Calculated properties

- MgHg₂S₃ (magnesium mercury sulfide) (Cmc2₁): LAK (remark: doubtful: it includes the strain energy of another functional's geometry) enthalpy of formation -0.60 eV per atom
- Sr4PbS5 (I4/mmm): r2SCAN+rVV10 enthalpy of formation -2.19 eV per atom
- Fe-Pt-Ni compound Fe₄Pt₄Ni₅ (I4/m): PET-OMat-S (machine-learned potential) enthalpy of formation -0.13 eV per atom
- Ga₄Al₄AsSb₇ (Cm): SCAN (remark: doubtful: it includes the strain energy of another functional's geometry) enthalpy of formation -0.21 eV per atom
- GeBiGaTe4 (C2/m): r2SCAN+rVV10 enthalpy of formation -0.15 eV per atom
- TaSb (P213): PET-OMat-S (machine-learned potential) enthalpy of formation 0.02 eV per atom
- Y-Rh-Pd-Ga compound Y₃RhPd₂Ga₃ (P6̄2m): LAK (remark: doubtful: it includes the strain energy of another functional's geometry) enthalpy of formation -0.85 eV per atom
- In2GaTeSe2 (P3m1): PET-OMat-S+D3(BJ) (machine-learned potential) enthalpy of formation -0.41 eV per atom
- Nb-W-Mo compound NbWMo₂ (Immm): PET-OMAD-S (machine-learned potential) enthalpy of formation -0.05 eV per atom
- RbTeS2 (P1): PBEsol enthalpy of formation -0.51 eV per atom
- MgPt3O8 (R-3m), sheet, 1 layer: PBEsol (remark: doubtful: it includes the strain energy of another functional's geometry) enthalpy of formation -0.70 eV per atom
- Mg3TiCo3Rh (I212121): PBEsol enthalpy of formation -0.14 eV per atom
- La5SiTe4 (I4/m): PBEsol enthalpy of formation -1.45 eV per atom
- Ag3Sb (P63/mmc): r2SCAN enthalpy of formation 0.04 eV per atom [expt.: Ag3Sb (Pmm2): formation enthalpy 1.13 kJ/mol, or 0.002928 eV/atom (powder, EMF of galvanic cells against temperature)]
- YPt₂Ge₂ (yttrium platinum germanide) (P4/nmm): HSE06 (remark: doubtful: it includes the strain energy of another functional's geometry) enthalpy of formation -1.02 eV per atom
- Sb₄Se₃Te₃ (Immm): TM (remark: doubtful: it includes the strain energy of another functional's geometry) enthalpy of formation -0.01 eV per atom
- TaW7 (P-4m2): PET-MAD-S 1.6 (machine-learned potential) enthalpy of formation 0.07 eV per atom
- Sr-Mg-La compound Sr₄Mg₅La (P4/mmm): PET-MAD-S 1.6 (machine-learned potential) enthalpy of formation -0.07 eV per atom
- KIBr2 (R-3m): r2SCAN enthalpy of formation -1.17 eV per atom
- Ga₂TeS (C2/m), free-standing 2D crystal, 1 layer thick: LDA (remark: doubtful: it includes the strain energy of another functional's geometry) enthalpy of formation -0.45 eV per atom
- TiSn3S7Se (Pm), sheet, 1 layer: SevenNet-0 (machine-learned potential) (remark: doubtful: it includes the strain energy of another functional's geometry) enthalpy of formation -0.60 eV per atom
- Li₂PbS₂Se (Cmc2₁): PBEsol+D3 (remark: doubtful: it includes the strain energy of another functional's geometry) enthalpy of formation -0.76 eV per atom
- Hf-Ag-Pd-Cu compound Hf₄AgPd₃Cu₄ (I4mm): PBEsol enthalpy of formation -0.43 eV per atom
- Nb-Cu compound NbCu₂ (P6/mmm): optB86b-vdW (remark: doubtful: it includes the strain energy of another functional's geometry) enthalpy of formation -0.01 eV per atom
- SrBi₂ZrO₆ (strontium bismuth zirconium oxide) (R3): MS2 (remark: doubtful: it includes the strain energy of another functional's geometry) enthalpy of formation -2.21 eV per atom
- MgHgZn₂Se₂S₂ (Cm): vdW-DF-C09 enthalpy of formation -0.78 eV per atom
- Ni₅PdGe₃ (nickel palladium germanide) (Amm2): PBEsol enthalpy of formation -0.35 eV per atom
- HfZrTiPd₂Ni₂As₄ (Pm): PBEsol enthalpy of formation -0.82 eV per atom
- Cs2U2O6BrCl (Pm): MACE-MPA-0 (machine-learned potential) enthalpy of formation -2.85 eV per atom
- SnHgS₂ (tin mercury sulfide) (P1̄): LDA (remark: doubtful: it includes the strain energy of another functional's geometry) enthalpy of formation -0.31 eV per atom
- Au-Cu-Sn compound Au₂CuSn₃ (P6₃22): r2SCAN+D3(BJ) enthalpy of formation -0.08 eV per atom
- HfZr₃S₈ (hafnium zirconium sulfide) (R3̄m): LDA enthalpy of formation -1.80 eV per atom